PBEsol predicts that Sc3NiZn2 (space group P-3m1) (under 6 GPa) has a volume of 16.1 Å³ per atom.

EAM (force field) predicts that Au3Cu2 (space group R-3m) has a volume of 15.1 Å³ per atom.

r2SCAN gives Pt a volume of 15.3 Å³ per atom. In experiments on it, the volume is 15.09 Å³/atom (diffraction).

r2SCAN gives CoAgAl2 (space group Fm-3m) (under 10 GPa) a volume of 12.8 Å³ per atom.

SevenNet-0 (machine-learned potential) gives Ga3Al2N4P (space group Cm) a volume of 12.8 Å³ per atom.

r2SCAN gives Ti5Ga3 (space group Cmmm) a volume of 15.9 Å³ per atom. As measured, Ti5Ga3 (P63/mcm) has a volume of 16.55 Å³/atom (diffraction).

r2SCAN predicts that Ga4As3Bi (space group Amm2) (Pm configuration) has a volume of 24.9 Å³ per atom.

PBEsol gives Sn5Pb4Si3 (space group P3m1) (under 0.5 GPa) a volume of 32.2 Å³ per atom.

HSE06 predicts that CoPtCu6 (space group P-6m2) has a volume of 12.6 Å³ per atom.

BEEF-vdW gives Au7Cu2 (space group C2/m) a volume of 17.3 Å³ per atom.

PET-MAD-S 1.6 (machine-learned potential) predicts that HfZr2Ag (space group P4/mmm) (biaxially strained by -1% in the (110) plane) has a volume of 21.5 Å³ per atom.

PBEsol gives Hf11Mo (space group Immm) a volume of 21.0 Å³ per atom.